First-principles data

crystal & symmetry & case & theory & remark & result & lab value \\
\hline
Nb2WCN2 & P3m1, no. 156 & - & r2SCAN & - & resistivity times mean free path, ρλ (in the basal plane) 46.64 10⁻¹⁶ Ω m²; resistivity times mean free path, ρλ (along c) 75.27 10⁻¹⁶ Ω m²; Poisson's ratio (Hill average) 0.224; longitudinal speed of sound in a polycrystal 7.918 km/s; transverse speed of sound in a polycrystal 4.725 km/s; elastic Debye temperature 705.5 K & - \\
InB$_2$N$_2$P & #119 & - & PBEsol & - & volume 10.7 Å³/atom & - \\
ordered In$_{0.25}$Al$_{0.75}$As & #215 & - & PBEsol & - & calculated band gap 1.30 eV & - \\
face-centered cubic Pd & - & - & PBEsol & - & density of states within about 0.2 eV of the Fermi level 2.120 states/eV per atom; mean Fermi velocity 2.958 10⁵ m/s; shear modulus (Hill average) 53.21 GPa; Young's modulus (Hill average) 146.8 GPa; elastic constant C11 245.6 GPa; elastic constant C12 182.9 GPa & shear modulus = 43.44 GPa (fcc (A1)), Young's modulus = 115 GPa (fcc, 293 K, static), C11 = 222.13 GPa (single crystal, 293 K, ultrasonic), C12 = 177.1 GPa (single crystal, 293 K, ultrasonic) \\
Si$_2$P$_2$O & #36 & - & PBEsol & - & bulk modulus 36 GPa & - \\
Ti$_2$PtAl & #156 & - & PBE+rVV10L & - & volume 16.1 Å³/atom & - \\
GaAlBP$_3$ & #156 & - & PBE+D3 & - & formation energy -0.30 eV/atom & - \\
TaVGe & #156 & - & PBEsol & doubtful & Drude plasma energy (along c) 3.522 eV & - \\
hcp La & P63/mmc & at 4 GPa & MACE-MPA-0 (machine-learned potential) & - & volume 32.7 Å³/atom & La (Fm-3m) at ambient pressure: volume = 37.30 Å³/atom (diffraction) \\
rocksalt RbH & #225 & - & HSE06@PBE & - & calculated band gap 3.87 eV & band gap = 4.91 eV (powder, optical transmission) \\
face-centered cubic Rh & - & - & r2SCAN & - & density of states within about 0.4 eV of the Fermi level 1.341 states/eV per atom & - \\
Sr$_3$Al$_2$Si$_2$ & #71 & - & PBEsol & - & formation energy -0.42 eV/atom & - \\
TiO & #187 & - & r2SCAN & - & density 5.528 g/cm³; mean distance to the nearest neighbour 2.146 Å; lattice constant a 2.804 Å; lattice constant c 2.818 Å; mean distance from the O site to its 6 nearest neighbours 2.146 Å & TiO (phase not stated): density = 4.95 g/cm³ (298 K) \\
fluorite-type SrCl$_2$ & - & - & HSE06@PBE & - & calculated band gap 6.70 eV & band gap = 7.5 eV \\
KCdAs & P4/nmm & - & PBEsol & - & volume 26.8 Å³/atom & - \\
γ-TiCu & P4/nmm & -1.2% biaxial strain in the (110) plane & r2SCAN & - & calculated band gap 0.00 eV & - \\